Computed values

compound  symmetry  system  method  remark  result  experiment
tetragonal Ni5Ga2Si  No. 139  neutral missing Si atom, periodic cell with 32 atoms  hybrid DFT (HSE06)  -  mean density of states in a window of roughly ±0.4 eV centred on E_F 0.409 states/eV per atom  -
tetragonal CaPt2ZnSi  No. 129  neutral missing Pt atom (5-fold site), periodic cell with 30 atoms  r2SCAN+SOC  -  mean density of states in a window of roughly ±0.4 eV centred on E_F 0.459 states/eV per atom  -
tetragonal zirconium monosulfide  No. 129  Ti at the Zr position, substitution level 1/16  r2SCAN+D3(BJ)-ATM  -  mean density of states in a window of roughly ±0.4 eV centred on E_F 0.581 states/eV per atom  -
trigonal TaNb2N3  No. 164  Zr at the Nb position (site 1 of 2), substitution level 1/16  hybrid DFT (HSE06)  -  mean density of states in a window of roughly ±0.4 eV centred on E_F 0.165 states/eV per atom  -
monoclinic CrPd3Au2  No. 10  Ag at the Pd position (next to 6 Au, 2 Cr and 4 Pd), substitution level 1/12  vdW-DF2  -  mean density of states in a window of roughly ±0.4 eV centred on E_F 0.771 states/eV per atom; net spin magnetisation per cell 0.000 Bohr magnetons; maximum local spin moment 3.229 Bohr magnetons  -
Ca2PdAu3In2  P3m1  -  rMS-RPBEl  -  mean density of states in a window of roughly ±0.4 eV centred on E_F 0.424 states/eV per atom  -
monoclinic NbMo3S3Se5  No. 8  neutral missing Se atom (site 5 of 5), periodic cell with 24 atoms  DFT (r2SCAN)  -  mean density of states in a window of roughly ±0.4 eV centred on E_F 0.385 states/eV per atom  -
Ca3Pt2Ge3  P21/m  neutral Pt interstitial, 32-atom cell  DFT (LDA)  -  mean density of states in a window of roughly ±0.4 eV centred on E_F 0.483 states/eV per atom  -
cubic plutonium selenide  No. 225  -  DFT (LDA)  -  mean density of states in a window of roughly ±0.4 eV centred on E_F 3.061 states/eV per atom; DOS spin polarization near E_F 89.61 %; maximum local spin moment 4.988 Bohr magnetons  -
TiCo4Cu  F-43m  -  r2SCAN+rVV10  doubtful  mean density of states in a window of roughly ±0.4 eV centred on E_F 0.899 states/eV per atom; DOS spin polarization near E_F -52.78 %; maximum local spin moment 1.747 Bohr magnetons  -
tetragonal PtNiAl2  No. 119  -  DFT (r2SCAN)  -  mean density of states in a window of roughly ±0.4 eV centred on E_F 0.253 states/eV per atom  -
orthorhombic ScIrGa  No. 62  -  DFT (LDA)  -  mean density of states in a window of roughly ±0.4 eV centred on E_F 0.538 states/eV per atom  -
tetragonal TaRh  No. 129  neutral missing Ta atom, periodic cell with 32 atoms  hybrid DFT (HSE06)  -  mean density of states in a window of roughly ±0.4 eV centred on E_F 0.621 states/eV per atom  -
Mn5Ge3  Im-3m  -  LDA (VWN)  -  mean density of states in a window of roughly ±0.4 eV centred on E_F 1.121 states/eV per atom; DOS spin polarization near E_F -14.11 %; maximum local spin moment 2.092 Bohr magnetons  Mn5Ge3 (hexagonal D8_8 Mn5Si3-type, P63/mcm): ordered moment 2.6 μB (for Mn, magnetometry)
orthorhombic ZrIBr2  No. 63  neutral He interstitial defect, periodic cell with 32 atoms  r2SCAN+D3(BJ)  doubtful: the cells may differ in a second way, such as a distortion that only some of them made, so their differences needn't come from the stated change  mean density of states in a window of roughly ±0.4 eV centred on E_F 0.505 states/eV per atom  -
orthorhombic Yb5Ag3  No. 69  Ca at the Yb position (9-fold site), substitution level 1/20  DFT-PBEsol  doubtful  mean density of states in a window of roughly ±0.4 eV centred on E_F 6.513 states/eV per atom  -
kotulskite (palladium monotelluride)  No. 194  Bi at the Pd position, doped with 6.25% bismuth  hybrid DFT (HSE06)  -  mean density of states in a window of roughly ±0.4 eV centred on E_F 0.436 states/eV per atom  -
trigonal HfPtGe  No. 157  Co at the Pt position, substitution level 1/9  DFT-PBEsol  doubtful: the cells may differ in a second way, such as a distortion that only some of them made, so their differences needn't come from the stated change  mean density of states in a window of roughly ±0.4 eV centred on E_F 0.448 states/eV per atom  -
trigonal TaSnSSe3  No. 156  neutral Sn antisite on the Ta site, periodic cell with 24 atoms  rev-vdW-DF2  -  mean density of states in a window of roughly ±0.4 eV centred on E_F 0.260 states/eV per atom  -
Y7Ga3N2  P2/m  Si substituting for Ga (12-fold site), 1 in 6  HISS  -  mean density of states in a window of roughly ±0.4 eV centred on E_F 0.344 states/eV per atom  -
hexagonal V2Ru3Ir3  No. 187  -  TM  -  mean density of states in a window of roughly ±0.4 eV centred on E_F 1.050 states/eV per atom  -
Nb3Au  Pm-3n  Lu substituting for Nb, 1 in 24  DFT-PBEsol  -  mean density of states in a window of roughly ±0.4 eV centred on E_F 1.100 states/eV per atom  -
cubic Zn7Al  No. 225  neutral missing Al atom, periodic cell with 32 atoms  LDA (VWN)  doubtful  mean density of states in a window of roughly ±0.4 eV centred on E_F 0.336 states/eV per atom  -
BaPtPd2Ga4  R-3m  -  r2SCAN+SOC  -  mean density of states in a window of roughly ±0.4 eV centred on E_F 0.344 states/eV per atom  -